Simulation summary

| formula | space group | system | functional | remark | result | measured |
|---|---|---|---|---|---|---|
| ordered TiTe1.5S0.5 | - | ultrathin sheet, ε_biax = +1.5% in plane | DFT (PBE) | - | work function φ 5.06 eV | - |
| Mo1 S1 Se1 | P-6m2 | - | PBE0@PBE | - | computed E_g^dir 2.063 eV | - |
| Zn2NCl | P3m1 | +1% biaxial strain in the (0001) plane | PBEsol0 | - | computed band-gap energy 1.68 eV | unstrained Zn2NCl (Pna21): band gap = 3.21 eV |
| niobium phosphide (NbP) | I41md | under biaxial strain of +1% in the (001) plane | r2SCAN meta-GGA | - | volume 16.1 A^3/atom | - |
| Al1 In1 P1 Sb1 | P-4m2 | -1% strain applied along the [100] axis | DFT (PBEsol) | without LO-TO splitting | top zone-centre optical mode 374 cm-1 | - |
| indium nitride (InN) | - | - | PW91 | - | bulk elastic modulus 115 GPa | bulk modulus = 139 GPa (wurtzite, X-ray) |
| Cs4 Ge3 S3 | Fmm2 | using the Cs4Si3S3 cell parameters | optB88-vdW | doubtful | D(E) averaged from about 0.2 eV below to about 0.2 eV above E_F 0.270 states/eV per atom | - |
| ordered Sn0.5Si0.5O2 | P21 | +1.5% strain applied along the [001] axis | r2SCAN meta-GGA | - | computed E_g^dir 3.742 eV | - |
| cadmium mercury telluride (Cd2HgTe3) | C222 | - | DFT (PBE) | - | lattice parameter a 6.632 Å; unit-cell edge length b 19.89 Å; cell parameter along the c axis 6.631 Å; density 6.137 g/cm^3; ⟨d_NN⟩ 2.869 Å; minimum distance from Te to its nearest neighbors 2.867 Å | - |
| C4 Ge1 Pb5 | P3m1 | - | PET-OMAD-S (machine-learned potential) | - | volume 20.5 A^3/atom | - |
| Al1 B3 N4 | Imm2 | under an applied pressure of 8 GPa | PET-OMat-S+D3(BJ) (machine-learned potential) | - | volume 8.9 A^3/atom | - |
| ordered Zr0.5Ti0.5Si2 | F222 | +1.6% strain along the [010] axis, no transverse cell relaxation | PET-OMat-S (machine-learned potential) | - | E(ε) − E(0) 2.548 meV atom⁻¹; longitudinal stress in uniaxial tension (+) or compression (−) 3.258 GPa | - |
| Cs2CdSeSO6 | R3m | at 4.5 GPa | DFT (PBEsol) | - | volume 16.4 A^3/atom | - |
| ordered Se1.5S5.5As | P-1 | +1.6% strain applied along the [001] axis | PET-OMat-S+D3(BJ) (machine-learned potential) | - | E(ε) − E(0) 0.478 meV atom⁻¹; longitudinal stress in uniaxial tension (+) or compression (−) 0.406 GPa | - |
| Ge1 Te1 | F-43m | - | r2SCAN meta-GGA | - | heat of formation 0.28 eV per atom | Ge1 Te1 (R3m): formation enthalpy = -7.8 kcal/mol (298 K) |
| Se1 Te1 W1 | P63mc | - | optB88-vdW | - | computed E_g^dir 1.187 eV | - |
| lead tin oxide (PbSn3O4) | - | ultrathin sheet, uniaxially strained by +2.4% along a shortest lattice vector | HSE06@PBE | doubtful | ionization potential (IP) 5.29 eV | - |
| intermetallic CaCdPt5Zn5 | P3m1 | - | r2SCAN meta-GGA | - | D(E) averaged from about 0.4 eV below to about 0.4 eV above E_F 0.393 states/eV per atom | - |
| C7 Si6 Ti1 | R3m | -0.75% strain applied along the [0001] axis | DFT (PBEsol) | - | mean transverse normal strain 0.102 % | - |
| lithium cobalt gallium oxide (LiCo2GaO4) | C2/m | under an applied pressure of 8 GPa | DFT (PBEsol) | doubtful | D(E) averaged from about 0.2 eV below to about 0.2 eV above E_F 0.150 states/eV per atom | - |
| CoS | P63/mmc | - | DFT (PBEsol) | - | density 5.298 g/cm^3; ⟨d_NN⟩ 2.098 Å; lattice parameter a 3.515 Å; cell parameter along the c axis 15.99 Å; mean distance between the Co site and its first-shell neighbors 2.114 Å | CoS (phase not stated): density = 5.45 g/cm³ (described as amorphous powder) |
| ScRe2 | P63/mmc | - | DFT (PBE) | - | heat of formation -0.34 eV per atom | - |
| BaSrZr2O6 | Pmm2 | -1.5% uniaxial strain along [010] | DFT (PBEsol) | doubtful | hole conductivity effective mass (directional harmonic mean) 1.375 m_0 | - |
| barium tin titanium oxide (Ba3SnTi2O9) | Cmmm | - | MACE-MPA-0+D3(BJ) (machine-learned potential) | - | lowest Γ-point phonon frequency excluding acoustic modes (imaginary reported as negative) -238.2 cm-1 | - |